Computed values

[GGA-PBEsol] MgCuSe2 (Pmn21), (100) surface, 4.0 Å film: calculated band gap = 0.00 eV
[GGA-PBE] alpha-germanium monosulfide: calculated smallest direct gap = 1.147 eV; vs measured: smallest direct gap 1.7 eV (single crystal, 20 K, photoreflectance)
[PW91] ZrTeSe, 2D sheet: work function = 5.01 eV
[PET-OMat-S (machine-learned potential)] GaSb (I-4m2), (100) surface, 13.9 Å film: surface energy = 0.25 J/m2
[r²SCAN] Al₄GaScIn₂O₁₂ (P1): energy of mixing from InGaAl2O6 and InScAl2O6 in the Cm structure = 13.09 meV/atom
[HSE06@PBE] calcium cyanamide (R-3m): calculated widest gap near the Fermi level = 4.757 eV, calculated gap between filled and empty levels = 4.757 eV
[HSE06@PBE] trirutile magnesium tantalate, (001) surface plane, 18.4 Å film: electron affinity = 4.04 eV
[PET-MAD-S 1.6 (machine-learned potential)] SnPb₄Se₅ (I4/mmm), (110) surface plane, 6.1 Å film: surface energy = 0.15 J/m2
[rVV10] MoTiSi₄ (F222), (110) surface plane, 8.2 Å film: density of states within about 0.2 eV of the Fermi level = 0.539 states/eV per atom
[GGA-PBEsol] Cd3SSeTe (Imm2), (100) surface, 4.4 Å film: ionization energy = 5.45 eV
[WC] SrHCl (P4/nmm): hole mass (harmonic mean over directions) = 4.342 m_e
[GGA-PBE] Ge₂Si₃O₁₀ (C2), neutral antisite Ge on the Si sublattice (site 1 of 2), 30-atom cell: mean outward shift of the defect site's first shell of neighbours = 0.073 Å, largest shift of a host atom = 0.533 Å